1. gas-phase reaction Al(CH2CHCH2)I2 → AlI + CH2CHCH2I: transition-state theory on r2SCAN-D4//PBE0-D3(BJ) with Lindemann falloff (remark: the same calculation in ωB97M-V missed its lab check on main-group rates; the saddle lies below the separated products; a bond opens before this saddle, over an unknown barrier) log10 of the upper limit to the rate constant in s⁻¹ at 300 °C in 100 Pa of N2 -8.5
2. S_Mo defect 1.5 Å beneath the Si-terminated (110) surface of Mo3Si, S relaxes off the site: rev-vdW-DF2 (remark: this method missed its lab check on pure metals) substitution energy ΔE_sub (S reservoir: H2S gas minus H2, Mo reservoir: solid Mo) 0.35 eV, segregation energy ΔE_seg referenced to a like site 4.1 Å beneath the surface (negative values favour this site) -1.17 eV
3. amorphous InGaZnO4, O atom (of those within 4 Å) whose 1s level changes most at an O vacancy (charge +2): LAK with a full core hole on r2SCAN geometries (remark: such values missed their lab check; a learned potential made the glass; some sites include a lasting rearrangement of the glass) O K-edge onset shift relative to the same atom without the defect, averaged over the 3 sites bonded to 2 Ga and 2 Zn -0.34 eV, O K-edge onset shift relative to the same atom without the defect, averaged over the 4 sites bonded to 2 In and 1 Ga -0.39 eV, shift of the onset of the O K-edge absorption (relative to the same atom without the defect, mean over the 9 sites where it's bonded to 2 In, 1 Ga and 1 Zn) 0.00 eV, O K-edge onset shift relative to the same atom without the defect, averaged over the 6 sites bonded to 3 In and 1 Ga 0.01 eV, O K-edge onset shift relative to the same atom without the defect, averaged over the 4 sites bonded to 3 In and 1 Zn -0.26 eV, O K-edge onset shift relative to the same atom without the defect, averaged over the 6 sites bonded to 1 In and 2 Ga 0.17 eV
4. TiO2 in the rutile structure with Y on 2 of the Ti sites and 1 O site left vacant in 8 formula units, lowest arrangement found, (110) film at 0% biaxial strain, space group Imm2: DFT (PBEsol) (remark: not checked against measurements; for one orientation of the dopants) calculated VBM–CBM gap 2.6 eV
5. CH4N5⁺ cation in water, singlet, protonated at ring N ×2; ligand, in any protonation state: 5-aminotetrazolate: B3LYP-D4/C-PCM with no outer waters bond length r(N-H) at the H bearing the most positive charge 1.023 angstrom, zero-point energy 201.0 kJ mol⁻¹
6. tetragonal (P42/nmc) HfO2 with Sr on 3.12% of the cation sites and compensating vacancies on 1.56% of the O sites, clamped to the polar phase's (111) plane at +2% biaxial strain, in its own lowest orientation, one quasi-random Hf31SrO63 cell: r2SCAN+rVV10 (remark: the tetragonal cell is distorted, and is tetragonal only on average) volume per cation 33.77 Å3, mean in-plane stress (tensile positive) 2.6 GPa
7. vacant O site in amorphous In–Ga–Zn oxide (In:Ga:Zn = 2:1:1), 171-atom sample no. 2, Fermi level at the conduction band minimum, against ½O2: DFT (r2SCAN) (remark: a learned potential made the glass; not checked against measurements; corrected for the glass's own relaxation) ΔE_f(min) + ΔE_m(long-range) for charge state +2 2.80 eV
8. surface-bound CH3CH2CH3 on silicon-terminated tetragonal WSi2(112): optB88-vdW//rev-vdW-DF2 (remark: the same calculation in rev-vdW-DF2 missed its lab check on binding energies) ΔG_ads (harmonic approximation, 200 °C, 10 Pa) 0.67 eV, ΔG_ads (harmonic approximation, 300 °C, 10 Pa) 0.88 eV, ΔG_ads (harmonic approximation, 400 °C, 10 Pa) 1.08 eV
9. bare TiN(100) slab, bis(cyclopentadienyl)ruthenium adsorbed on a full inhibitor layer of bis(dimethylamino)dimethylsilane (bound by SiMe2(NMe2)2 → SiC4H12N* + C2H6N*; 1.1 per nm²), 1.78 nm² cell: rev-vdW-DF2//r2SCAN+rVV10 (remark: not checked against measurements; its electronic state is in doubt) E_ads of the molecule (negative = bound) -0.53 eV
10. B2 MgRh: DFT (PBEsol) cell parameter a 3.083 angstrom [experimental value: a = 3.099 Å (diffraction)]
11. SiMe3Cl adsorbed on hydroxylated β-Ga2O3(010), with 5.8 terminal OH and 5.8 bridging OH per nm², coverage 0.73 per nm², intact: rev-vdW-DF2//r2SCAN+rVV10 (remark: not checked against measurements; at best metastable, as a reacted form is lower in r2SCAN+rVV10) binding energy to the surface (negative if bound) -0.56 eV
12. Ru (ruthenium metal) (Fm-3m, cubic), intrinsic-type stacking fault on the (111) plane, under 3% tensile strain along the plane's normal, counting the work against that constant stress: PBEsol on r2SCAN geometries (remark: not checked against measurements) fault energy per unit area -411 mJ/m²
13. α-quartz silicon dioxide (P3221, trigonal), Ge_Si–N_O center, charge +1, spin 1, about C1 symmetry, nucleus: O with 2 Si at 1.58 to 1.63 Å, 2.65 Å from the atom with the most spin: DD-PBE0 on HSE06 geometries ¹⁷O Fermi contact term -3.93 MHz, anisotropic ¹⁷O hyperfine coupling constant b (A∥ = a + 2b) -2.11 MHz, e²qQ/h for ¹⁷O -5.12 MHz, spin density integrated over the atom's Voronoi cell 0.022 electrons
14. single Ir atom on freestanding 1H-phase WS2 monolayer with two S vacancies on opposite faces at nearest sites: HSE06+rVV10 on r2SCAN+rVV10 geometries (remark: not checked against measurements; leaving the opening costs more) out-of-plane migration barrier through the layer from the landing site 2.39 eV
15. 4H-silicon carbide, Mo_C, 4H polytype, hexagonal (h) C site, charge +2, Mo relaxed off the site, like an interstitial beside a vacancy, no free-carrier scattering, averaged over directions: HSE06 (partly with r2SCAN force constants) + T-matrix and Boltzmann transport (remark: the same calculation in r2SCAN missed its lab check on dopants that give free carriers; the defect's scattering is probably a little low; rough, as it's largely extrapolated to long waves; from a small supercell, whose images affect the defect strongly) phonon heat conductivity for 1 × 10²¹ defects per cubic centimeter at room temperature 43.5 W/m-K
16. Sb-doped InGaZnO4 (R3m, 6.25% of Ga sites, 7.7×10²⁰ cm⁻³), crystal with Ga and Zn in separate layers, periodic array of neutral dopants, at the undoped r2SCAN lattice, no spin-orbit coupling: TASK on r2SCAN geometries (remark: not checked against measurements) host-core-aligned shift of the valence band maximum (VBM) with doping 0.005 eV, band-unfolding weight of the VBM state 98 %, Sb-projected weight of the valence-band edge 0.1 %
17. amorphous Ga-Zn oxide (Ga:Zn = 1:2), O vacancy (charge +1; the missing O was bonded to 4 Zn; nearest metals Zn at 1.7 Å, Zn at 1.7 Å, Zn at 2.2 Å, Zn at 3.2 Å and Zn at 3.3 Å): LAK on r2SCAN geometries (remark: not checked against measurements; a learned potential made the glass; the structure isn't a minimum in HSE06; this form is never the stable one in HSE06) rms width of the whole ESR spectrum from In, Ga and H hyperfine coupling 2.0 mT, square root of the second central moment of the full EPR spectrum due to In, Ga and H hyperfine interactions without the nucleus contributing most 1.0 mT, unpaired-spin participation ratio relative to the cell size (about 160 atoms) 0.052
18. conversion of the ring species cyclo[C(CH3)CH2CH2CH2CH]* to cyclo[C(CH3)CH2CH2CHCH]* with release of H* onto Ir(111): RPBE//rev-vdW-DF2 (remark: the reactant is unbound in this method, so this means little) forward barrier E_a,fwd, referenced to the adsorbed reactant 0.55 eV
19. CH2CCC(a) → CH2C(a) + C2(a), NiSi(111), Ni/Si termination: harmonic transition-state theory on RPBE//rev-vdW-DF2 (remark: the surface itself rearranges; the barrier may be far too high, as the path may not begin at the reactant's lowest pose) log10(k_f/s⁻¹) at 200 °C -4.2, log10(k_f/s⁻¹) at 300 °C -1.0, log10(k_f/s⁻¹) at 400 °C 1.3, common logarithm of the rate constant of the back reaction in s⁻¹ per site, at 300 °C and unit coverages 2.4
20. coherent rutile TiO2/SiO2 multilayer with periodic (100) stacking, 5 and 1 cation planes in turn, stress-free, space group P2/m: r2SCAN+rVV10 (remark: not checked against measurements) average bond length d_av of Ti 1.945 angstrom, d_min of Ti bonds 1.900 angstrom, ECN of Ti 5.9, maximum titanium offset with respect to its site in the ideal structure 0.15 angstrom, average bond length d_av of Si 1.816 angstrom, d_min of Si bonds 1.755 angstrom
21. gaseous c-C6H12, name: cyclohexane: ωB97M-V//ωB97X-D3(BJ) vertical ionization energy 10.52 eV, adiabatic IP 9.71 eV
22. H-loss channel forming PF2⁻ in DEA to gaseous PHF2: B2GP-PLYP-D3(BJ)//ωB97X-D3(BJ) (remark: not checked against measurements) thermodynamic threshold energy at 0 K 2.41 eV
23. Mg segregant at the Σ11 (113)[1-10] STGB in fcc Cu, one solute atom per 0.85 nm²: DFT (r2SCAN) (remark: only its sign was checked against measurements) effect of solute on work of separation, per solute atom, Rice-Wang (positive = cohesion-enhancing, negative = embrittling), ground-state solute site on either fracture surface -0.55 eV, W_sep(segregated) − W_sep(clean), solute at the lowest-energy site on either fracture surface -0.10 J m⁻²
24. perovskite phase of SrTiO3, (110) film clamped to the lattice of SrRuO3, space group Cc, pseudocubic axes a ≤ b: r2SCAN+rVV10 (remark: not checked against measurements; functionals disagree on how polar it is; the cell is polar, so this may be a frozen ferroelectric's response; its symmetry isn't settled; omits the quantum motion that keeps real SrTiO3 non-polar) ionic polarisation (point-charge model, formal valences) 11.0 μC/cm2
25. clean CoSi2(111) surface with Si–Co–Si trilayer termination, surface Co atom (bonded to 7 Si, and to Hf of the adsorbate; 0.5 Å below the adsorbate-free surface's top heavy atom) beside intact adsorbed HfCl4, coverage 0.91 per nm²: PBEsol ΔSCF on r2SCAN+rVV10 geometries (remark: its lab check passed, but had no case like this; at best metastable, as a reacted form is lower) Co 2p3/2 chemical shift referenced to the substrate's own Co 2p3/2 line 0.15 eV
26. breaking of the B–O bond in the [B(OH)3-OSiH3]⁻ cluster model of borosilicate glass by aqueous HF2⁻, 3 further explicit waters, etchant at 1 mol/L, dissociative path: PBE0-D3(BJ)/SMD//B3LYP-D4 (remark: this method missed its lab check; continuum solvation is poor at so high a charge) ΔG(separated reactants → reactant complex) at 25 °C 17.0 kJ mol⁻¹, Gibbs energy of the first transition state relative to the separated reactants (B-O breaks and H transfer, 25 °C) 41.2 kJ/mol, intermediate-state free energy ΔG measured from the separate reactants at 25 °C (bond ruptured, nothing bound in its place) -4.5 kJ mol⁻¹, ΔG of TS2 vs. separated reactants (B–F formation, 25 °C) 33.7 kJ mol⁻¹, ΔG of the product complex vs. separated reactants (25 °C) 4.6 kJ mol⁻¹
27. clean (110) surface of NiAl, C atom (in C4F4; bonded to F and C, and to Ni and Al of the surface) of reacted hexafluorobutadiene (split into 2 × F (on Al) and C4F4 (on Al and Ni)), coverage 1.08 per nm²: RPBE ΔSCF on r2SCAN+rVV10 geometries (remark: not checked against measurements; other products may be lower) work-function-corrected C 1s BE shift (adsorbate-free surface Φ added) relative to C bonded to 2 F and C in gas-phase C4F6 -5.62 eV
28. unsupported (100) nanosheet comprising 6 cationic layers of m-Hf0.5Zr0.5O2 (P21/c), Hf and Zr in alternate planes, with 2 × (O added as a peroxide) on each face per 27 Å² cell: r2SCAN on r2SCAN+rVV10 geometries (remark: not checked against measurements) surface energy (mean of both faces, relative to the crystal and free O2 at 0 K) 2.2 J m⁻², total energy referenced to the bulk monoclinic (P21/c) crystal and isolated O2 molecules at T = 0 K 620.5 meV per cation, energy change on O2 uptake by the bare film to form peroxide, per oxygen atom added (negative if favored) 0.289 eV, unsigned vacuum potential jump ΔV_vac between opposite faces 0.01 eV
29. amorphous indium zinc oxide with an atomic In:Zn ratio of 1:1, In atom (neighbours O at 2.11, 2.16, 2.19, 2.20, 2.26 and 2.37 Å; nearest metal Zn at 2.92 Å; 5.16 Å from the defect) at an O vacancy (charge +1; the missing O was bonded to 2 In and 2 Zn; nearest metals Zn at 1.9 Å, In at 2.0 Å, In at 2.1 Å, Zn at 2.3 Å and Zn at 3.1 Å): HSE06 on r2SCAN geometries (remark: a learned potential made the glass; it may ionize in a larger cell; this form is never the stable one in HSE06) N_s↑ − N_s↓ in the atom's PAW sphere 0.003 electrons, α minus β p-electron population in the atom's PAW sphere 0.001 electrons, atomic d spin population ρ_d within the PAW radius 0.000 electrons
30. dissociation of gas-phase GaFBr2⁺ into GaBr2⁺ and F: ωB97M-V//ωB97X-D3(BJ) (remark: not checked against measurements) E_diss at 0 K 2.05 eV
31. vacancy-compensated ZrO2:Y (space group Pca21, 6.25 at.% Y on a cation basis, 1.56% of O sites empty, dopants filling neighboring cation planes ⊥ c in turn), stress-free, Zr30Y2O63 cell, single domain, axis 1 the long one and 3 along the polarization as counted from fluorite: DFT (LDA) (remark: not checked against measurements) elastic stiffness constant C11 366 GPa, elastic stiffness constant C22 410 GPa, elastic stiffness constant C33 406 GPa, elastic stiffness constant C23 147 GPa, elastic stiffness constant C13 128 GPa, elastic stiffness constant C12 163 GPa
32. Si–O bond cleavage in Si(OSiH3)2(OH)-OSiH3 (a cluster model of SiO2) by H2O2 in aqueous solution with the reagent's O–O bond left intact, 3 further explicit waters, etchant at 1 mol/L, an alternative to the lowest path found, associative path: ωB97M-V/C-PCM//B3LYP-D4 (remark: this method missed its lab check) Gibbs energy of activation at 25 °C taken as the largest increase from the reactants or any preceding minimum 89.3 kJ mol⁻¹